In the lab, LaCuOTe (P4/nmm) shows a band gap of 2.4 eV (powder, optical measurement). When LaCuOTe [P4/nmm] (on the r2SCAN structure) is calculated with HSE, the calculated band gap is 2.19 eV.
In experiments on LaS (Fm-3m), the bulk modulus is 83 GPa (fcc). We ran optB86b-vdW on rock-salt LaS [Fm-3m] and found that its bulk modulus is 87 GPa.
We ran HSE06+D3 on cubic perovskite KMgF3 and found that its highest phonon at Γ with LO-TO splitting is 576 cm⁻¹.
When Yb2Ni12P7 [P-6] is calculated with HSE, the net moment is 0.10 μB/atom.
When orthorhombic CrB is calculated with AM05, the net moment is 0.00 μB/atom.
When kesterite Cu2ZnSnS4 (on the r2SCAN structure) is calculated with CAM-B3LYP, the calculated band gap is 3.96 eV.
In the lab, Y2C (R-3m) shows a volume of 22.71 Å³/atom (diffraction). When Y2C electride [R-3m] is calculated with r²SCAN, the volume is 23.2 Å³/atom.
When Zn3In2S6 [P3m1] is calculated with PBE0, the energy of formation is -0.78 eV/atom.